Calculated properties

Task: estimate the AM05 result for a neutral vacancy on the arsenic sublattice (VAs) (site 6 of 6) in As6Ga7Sb (space group Cm, no. 8) (42 atoms/cell).
Answer: calculated gap between filled and empty levels 0.000 eV

Task: estimate the SevenNet-l3i5 (machine-learned potential) result for L21 AlCu2Ti.
Answer: formation energy -0.32 eV/atom

Q: What does LDA give for scandium substituting for yttrium (ScY) (next to 2 P, 1 S and 3 Se) in P3SSe4Y8 (space group R-3m, no. 166) (1 in every 16 substituted)?
A: The density of states within about 0.4 eV of the Fermi level is 0.360 states/eV per atom.

Task: estimate the GGA-PBEsol result for a neutral vacancy on the niobium sublattice (VNb) in C4NbTi2W (space group R-3m, no. 166) (supercell size: 32 atoms, reference: pure elements).
Answer: formation energy 6.63 eV

Q: What does r²SCAN give for SrCa3Zr4O12 (space group Pm)?
A: The median energy of the optical transitions is 8.800 eV and the energy of mixing from SrZrO3 and CaZrO3 in the Pnma structure is 7.044 meV/atom.

Q: What does GGA-PBEsol give for Sr2PdGa3 (space group P-6m2)?
A: The bulk modulus is 50 GPa.

Q: What does EV93 give for wurtzite-derived Mg2N3P?
A: The calculated widest gap near the Fermi level is 4.221 eV and the calculated gap between filled and empty levels is 4.221 eV.
In experiments on it, the band gap is 5.0 eV (powder, diffuse reflectance).

Task: estimate the HSE result for a (11-20)-oriented Pb4SeSnTe4 surface (space group R-3m, no. 166) (t_film = 4.5 Å).
Answer: calculated band gap 1.65 eV

Task: estimate the HSE result for vanadium substituting for platinum in pyrite-type platinum pernitride (1 in every 8 substituted) (remark: doubtful).
Answer: net spin moment of the cell 1 μB

Task: estimate the PET-OMat-S (machine-learned potential) result for CaLa2P (space group R-3m, no. 166).
Answer: volume 36.8 Å³/atom

Task: estimate the GGA-PBEsol result for a (0001) slab of Fe6Ge4Mg (≈13-Å-thick layer, indices in the ordered crystal's lattice basis).
Answer: lattice constant a 4.954 Å, mean distance to the nearest neighbour 2.459 Å and height between the outermost atoms 11.93 Å

Q: What does r²SCAN give for aluminum substituting for platinum (AlPt) (next to 8 Co and 4 Pt) in Co2Fe3Ni2Pt7 (space group P4/mmm, no. 123) (7.14% Al substitution)?
A: The density of states within about 0.4 eV of the Fermi level is 0.806 states/eV per atom, the spin polarisation near the Fermi level is -57.24 %, the net spin moment of the cell is 33.71 μB and the largest spin moment on one atom is 3.262 μB.

Q: What does MGGAC give for a (10-10)-oriented AgCl3Sn surface (space group R-3, no. 148) (t_film = 4.1 Å)?
A: The ionization energy is 6.66 eV.

Q: What does rMS-RPBEl give for Ge2Sb2SeTe4 (space group Cm) (remark: doubtful: it includes the strain energy of another functional's geometry)?
A: The formation energy is -0.07 eV/atom.

Q: What does r²SCAN+D3(BJ)-ATM give for a (10-10)-oriented BiLa3Se2 surface (space group P-3m1, no. 164) (t_film = 15.2 Å)?
A: The surface energy is 1.12 J/m2.

Task: estimate the rev-vdW-DF2 result for the (11-20) facet of STO (SrTiO3) (space group R-3, no. 148) (t_film = 5.4 Å).
Answer: ionization energy 5.85 eV
When SrTiO3 (cubic perovskite, Pm-3m) is measured, the ionisation energy is 7.5 eV ((001) face, photoelectron spectroscopy).